We ran GGA-PBEsol on Ti4N in Pm-3m and found that its cell volume per atom is 14.0 Å³ per atom. We ran GGA-PBEsol on ordered Mg0.5Cd0.5S0.5Te0.25Se0.25 in P4/mmm and found that its cell volume per atom is 21.6 Å³ per atom. We ran MACE-MPA-0 (machine-learned potential) on Sm2Ti2O5S2 in I4/mmm and found that its cell volume per atom is 15.6 Å³ per atom. Measurements on it find a volume of 15.22 Å³/atom (diffraction). When ZrPt5 in P2/m is calculated with r²SCAN, the cell volume per atom is 16.0 Å³ per atom. When BaMg2Ag4Zn in R-3m is calculated with GGA-PBEsol, the cell volume per atom is 21.9 Å³ per atom. When HfTiNiSi2 in I-4m2 is calculated with r²SCAN, the cell volume per atom is 15.2 Å³ per atom. When Sc4RhPt2Zn in R-3m is calculated with PET-MAD-S 1.6 (machine-learned potential), the cell volume per atom is 17.4 Å³ per atom. We ran r2SCAN+D3(BJ) on ZrNbSn2Te8 in Pm and found that its cell volume per atom is 31.5 Å³ per atom. When γ-CsPbI3 is calculated with GGA-PBEsol, the cell volume per atom is 43.8 Å³ per atom. When CsPbI3 (Pnma) is measured, the volume is 44.39 Å³/atom (293 K, diffraction). When TiAu8 in I4/mmm is calculated with EAM (force field), the cell volume per atom is 17.2 Å³ per atom. When PdPt3Se8 in R-3 is calculated with GGA-PBEsol, the cell volume per atom is 19.3 Å³ per atom. When NaHfZr2O6 in Cm is calculated with GGA-PBEsol, the cell volume per atom is 12.6 Å³ per atom.